GeCu₂O₄ [Fddd], +2% biaxial strain in the (110) plane, other dimensions held
functional: r²SCAN
largest on-site spin moment: 0.681 Bohr magnetons
total energy per atom referenced to zero strain: 6.870 meV atom⁻¹
avg. in-plane stress (+ = tension): 4.896 GPa
measured: unstrained GeCu2O4 (I41/amd): ordered moment = 0.89 μB (for Cu, 2 K, neutron powder diffraction)

ilmenite-type ZnGeO₃, -2.4% biaxial strain in the (0001) plane
functional: GGA-PBEsol
total energy per atom referenced to zero strain: 16.30 meV atom⁻¹
avg. in-plane stress (+ = tension): -11.22 GPa

Mg₃Rh₂Ir [Cmmm]
functional: HSE
electronic DOS in a window of about ±0.2 eV centered on the Fermi energy: 0.371 states/eV per atom

SnCd₃SSe₃ [R3m]
functional: PET-OMat-S (machine-learned potential)
enthalpy of formation: -0.47 eV atom⁻¹

In₄AlP₄Bi [Imm2]
functional: GGA-PBEsol
remark: without LO-TO splitting
top zone-centre optical mode: 381 cm-1

ZrMoNi2Ge4 [P4mm]
functional: GGA-PBEsol
electronic DOS in a window of about ±0.2 eV centered on the Fermi energy: 0.678 states/eV per atom
DOS spin polarization near E_F: -7.55 %
largest on-site spin moment: 0.101 Bohr magnetons

AgCd2GaO4 [I-42m]
functional: MACE-MPA-0 (machine-learned potential)
enthalpy of formation: -1.23 eV atom⁻¹

Ba₄Ag₃AuSb₄ [C2]
functional: GGA-PBEsol
enthalpy of formation: -0.79 eV atom⁻¹

CsCu₃S₂ [C2/m], on the lattice of TlCu3S2
functional: HSE
remark: without LO-TO splitting
top zone-centre optical mode: 326 cm-1

Al₂AsSb [I4̄2d], +2.4% biaxial strain in the (001) plane, other dimensions held
functional: GGA-PBEsol
total energy per atom referenced to zero strain: 12.14 meV atom⁻¹
avg. in-plane stress (+ = tension): 3.020 GPa

Ba₂NbSnO₆ [Fm3̄m]
functional: BEEF-vdW
electronic DOS in a window of about ±0.4 eV centered on the Fermi energy: 0.167 states/eV per atom
modulus of rigidity (Hill average): 63.18 GPa
Young's modulus (Voigt–Reuss–Hill average): 161.4 GPa
largest normal-mode wavenumber at the simulation cell's Brillouin-zone center: 692.3 cm-1
Voigt-Reuss-Hill Poisson ratio ν_VRH: 0.277
longitudinal acoustic velocity (polycrystalline average): 5.726 km/s

Sc2In3Ga3N8 [P3m1]
functional: DFT-LDA
electron effective mass m*: 0.17 m₀

LaRuCoB₂ [I4̄m2]
functional: GGA-PBEsol
resistivity–mean free path product in the basal plane: 24.77 10⁻¹⁶ Ω m²
ρλ along the c-axis: 27.65 10⁻¹⁶ Ω m²
Voigt-Reuss-Hill Poisson ratio ν_VRH: 0.276
longitudinal acoustic velocity (polycrystalline average): 5.470 km/s
polycrystalline transverse sound velocity: 3.041 km/s
Debye characteristic temperature from elastic data: 416.9 K

CO₂ [I4̄m2]
functional: GGA-PBEsol
softest optical mode frequency at q = 0 (negative if unstable): 178.3 cm-1
mean high-frequency relative permittivity: 3.082
zero-frequency electronic refractive index (directional average): 1.756
birefringence (n_e − n_o): 0.000
measured: CO2 (solid, Pa-3): refractive index = 1.41 (at 589 nm)

Ga2Al2AsSb3 [R3m], on the lattice of Ga2Al2PSb3
functional: r²SCAN
remark: without LO-TO splitting
top zone-centre optical mode: 368 cm-1

CdGa₂SnAs₄ [I4̄2m]
functional: GGA-PBEsol
modulus of rigidity (Hill average): 31.23 GPa
Young's modulus (Voigt–Reuss–Hill average): 80.02 GPa
elastic stiffness constant C11: 88.41 GPa
elastic stiffness constant C12: 46.80 GPa
elastic stiffness constant C13: 46.92 GPa
elastic stiffness constant C33: 90.17 GPa

YAu₅ [P6̄2m]
functional: OFR2
enthalpy of formation: -0.44 eV atom⁻¹

Al2SSe2 [C2/m]
functional: GGA-PBEsol
remark: doubtful
mean high-frequency relative permittivity: 8.221
average lattice thermal conductivity at 300 K: 1.560 W/m-K
isotropic average of the lattice thermal conductivity tensor at 300 K in the absence of isotopic disorder: 1.565 W/m-K
zero-frequency electronic refractive index (directional average): 2.867

W₃Nb [Ama2]
functional: r²SCAN
ρ: 16.11 g/cm3
nearest-neighbor distance averaged over all atoms: 2.618 Å
cell length a: 5.113 Å
b: 7.208 Å
c-axis lattice parameter: 7.210 Å
⟨d⟩ from the Nb site to its 14 NNs: 2.966 Å

BiTeO [I4/mmm]
functional: GGA-PBEsol
softest optical mode frequency at q = 0 (negative if unstable): 45.96 cm-1

KHS [P2₁/m], -1.2% biaxial strain in the (001) plane
functional: GGA-PBEsol
remark: without LO-TO splitting
top zone-centre optical mode: 2549 cm-1

Mg₂Hg₂SeTe₃ [P3m1]
functional: GGA-PBEsol
enthalpy of formation: -0.48 eV atom⁻¹

RuNO₂F₆ [Cmmm], at 4.5 GPa
functional: r²SCAN+D3(BJ)
magnetic moment per atom: 0.30 μB per atom

Cu2HgSiS4 [I-42m]
functional: PET-MAD-S 1.6 (machine-learned potential)
elastic stiffness constant C44: 37.42 GPa
Voigt-Reuss-Hill Poisson ratio ν_VRH: 0.332
longitudinal acoustic velocity (polycrystalline average): 4.628 km/s
polycrystalline transverse sound velocity: 2.320 km/s
Debye characteristic temperature from elastic data: 289.3 K